GLLB-SC run on (pentafluorophenyl)silver(I) (Cmcm, #63), shear strain of +3.38% between the [001] and [100] directions finished: hole mass (harmonic mean over directions) = 1.259 m_e
GGA-PBEsol run on hollandite-type manganese(IV) oxide (remark: not the ground state) finished: hole mass (harmonic mean over directions) = 6.237 m_e, largest spin moment on one atom = 2.764 μB; vs measured: MnO2 (P42/mnm): ordered moment 2.34 μB (for Mn)
r²SCAN run on Ca3PClBr2 (P4/mmm, #123), at the lattice parameters of Ca3AsClBr2 finished: hole mass (harmonic mean over directions) = 0.479 m_e
rVV10 run on C3H5P3O8 (Cmc2_1, #36) finished: hole mass (harmonic mean over directions) = 2.600 m_e
LDA run on Ga2Se3S2 (Cm, #8) (remark: doubtful) finished: hole mass (harmonic mean over directions) = 0.559 m_e
r2SCAN+rVV10 run on C2H7N3O2 (P-1, #2), at 3 GPa (remark: doubtful) finished: hole mass (harmonic mean over directions) = 2.747 m_e
rVV10 run on Tl4SrBaSe4 (P2/m, #10) finished: hole mass (harmonic mean over directions) = 0.353 m_e, shear modulus (Hill average) = 15.16 GPa, Young's modulus (Hill average) = 38.52 GPa, Poisson's ratio (Hill average) = 0.270
LDA run on CaIn2I4 (C2/m) finished: hole mass (harmonic mean over directions) = 2.109 m_e, shear modulus (Hill average) = 7.16 GPa, Young's modulus (Hill average) = 18.96 GPa, Poisson's ratio (Hill average) = 0.324, longitudinal speed of sound in a polycrystal = 2.322 km/s